zircon-type cerium(IV) orthosilicate, (100) surface, 10.5 Å film by HSE06 => ionization potential 8.12 eV
trigonal InAl2PSb2 [No. 156], neutral P vacancy defect (v_{P}), 54-atom cell, from the pure elements by MS1 (remark: doubtful: it includes the strain energy of another functional's geometry) => defect formation energy 1.89 eV
rhombohedral CdInSbS [No. 160], (11-20) surface, 6.6 Å film by PBEsol+D3(BJ) => ionization potential 5.05 eV
TaOI2, isolated sheet by r2SCAN => electron affinity 4.04 eV
orthorhombic TaNbWAl9 [No. 42], Zn on the Al site (Zn_{Al}) (next to 8 Al, 2 Nb, 1 Ta and 1 W), 1 in 27 by r2SCAN => lattice constant a 5.396 Å, lattice constant b 8.440 Å, lattice constant c 16.19 Å, mean distance from the doped site to its 12 nearest neighbours 2.794 Å, change in volume per atom -0.214 %
hexagonal LaBr3 [P63/m], (0001) surface, 20.0 Å film by sX-LDA => calculated smallest direct gap 4.273 eV [expt.: bulk LaBr3 (P63/m): band gap = 5.9 eV]
orthorhombic ZrTa3Ga2 [No. 42] by HSE06 (remark: doubtful: it includes the strain energy of another functional's geometry) => energy of formation -0.38 eV per atom
monoclinic HfVS2Se2 [No. 6] by HSE06+D3(BJ) (remark: doubtful: the cells may be in different spin or electronic states, so their differences needn't come from the stated change) => density of states within about 0.2 eV of the Fermi level 0.226 states/eV per atom, spin polarisation near the Fermi level 56.18 %, largest spin moment on one atom 1.536 μB
InGa2AlS6 [C2/c], (001) surface, 6.2 Å film by PBEsol => surface energy 0.36 J/m²
delafossite YCuO2 [R-3m], Cd substituting for Cu, 1 in 7 by r²SCAN+rVV10 => substitution energy 1.05 eV
Mo2Ir3Rh3 [P-6m2], Cu substituting for Ir, 1 in 9 by LDA (remark: doubtful: it includes the strain energy of another functional's geometry) => substitution energy 1.09 eV
Ta2W2SSe7 [Pm], neutral Cu interstitial, 24-atom cell, from the pure elements by r²SCAN+rVV10+SOC (remark: doubtful: it includes the strain energy of another functional's geometry) => defect formation energy -0.13 eV
tetragonal La4Y4Sc [No. 139], (001) surface, 10.1 Å film by r²SCAN+SOC => calculated band gap 0.00 eV
orthorhombic Rh2PtCuAl8 [No. 21], Pd on the Cu site (Pd_{Cu}), 1 in 4 by r2SCAN => density of states within about 0.4 eV of the Fermi level 0.371 states/eV per atom
LiGaPb2O6 [P-31m], (10-10) surface, 9.3 Å film by HSEsol => calculated band gap 1.70 eV
4H-carborundum, Ge on the Si site (Ge_{Si}) (site 2 of 2), 1 in 16 by RS-DDH => calculated widest gap near the Fermi level 3.218 eV, calculated gap between filled and empty levels 3.218 eV [expt.: undoped SiC (4H, P63mc): band gap = 3.2 eV (300 K)]